| Compound | Space group | System | Method | Remark | Calculated smallest valence-to-conduction band gap at the same k-point [eV] | expt. |
|---|---|---|---|---|---|---|
| BaPbZr2O6 | Pmm2 | - | LDA | - | 3.553 | - |
| Ba2SiN2Cl2 | C2/m | under 2 GPa pressure | HSE06@PBE | - | 4.275 | - |
| B1 aluminum nitride | - | - | PW91 | - | 5.466 | AlN (F-43m): smallest direct gap = 5.93 eV (film, spectroscopic ellipsometry) |
| tin disulfide (SnS2) | I-42d | - | LDA | - | 1.577 | SnS2 (CdI2 type (C6), P-3m1): smallest direct gap = 2.88 eV (direct transition, optical absorption) |
| wurtzite indium phosphide | P6_3mc | - | PBE | - | 0.535 | InP (P63mc): band gap = 1.42 eV (nanostructure, 300 K, photoluminescence) |
| In5AlP4As2 | Cm | +3% biaxial strain parallel to (001) | HSE06@PBE | - | 0.679 | - |
| La5YO9 | P3m1 | - | PBE0@PBE | - | 6.584 | - |
| tungsten dinitride (WN2) | P6_3/mmc | +2.4% axial strain along [0001] at fixed cross-section | PW91 | - | 1.585 | - |
| ZnPtF6 | R-3 | +1% uniaxial strain along [11-20] | GW (G0W0@PBE) | - | 5.109 | - |
| TiWO5 | Cc | - | vdW-DF | - | 2.276 | - |
| Ge2Sc2Te5 | P-3m1 | +1% axial strain in the [1-100] direction | HSEsol | - | 1.102 | - |
| gaspéite (nickel carbonate) | - | - | LDA | - | 1.132 | - |
| InGaS2 | P63mc | - | PBE+D3 | - | 0.991 | - |
| SnBi2Te4 | - | atomically thin sheet, using the GeBi2Te4 cell parameters | MS2 | - | 0.925 | - |
| CdPbSSe | Cm | - | HSE06@PBE | - | 2.144 | - |
| CdAs | Pbca | - | PBEsol | doubtful: the gap is so narrow that the bands may be crossed or inverted | 0.406 | - |
| Si3GeP4SeO | P1 | - | mBJ | - | 1.692 | - |
| Sn2CO2 | - | atomically thin sheet, under an in-plane biaxial strain of +6% | HSE06@PBE | - | 1.982 | - |
| K4HI3 | P4/mmm | using the K4HBr3 cell parameters | PBE0@PBE | - | 5.554 | - |
| ordered Sn0.75Si0.25O2 | R-3 | (10-10) plane strained biaxially by +3%, remaining dimensions unchanged | HSE06@PBE | - | 1.446 | - |
| rhombohedral BaTiO3 | R3m | - | PBEsol0 | - | 4.761 | BaTiO3 (P4mm): smallest direct gap = 3.05 eV (298 K, optical absorption) |
| 2H-copper aluminum oxide | P6_3/mmc | under 15 GPa pressure | PBE+D3 | - | 2.422 | - |
| titanium nitride fluoride (TiNF) | F-43m | using the HfNF cell parameters | HSE06 | - | 3.340 | - |
| germanium telluride (GeTe) | Cmcm | - | LDA (VWN) | - | 0.621 | - |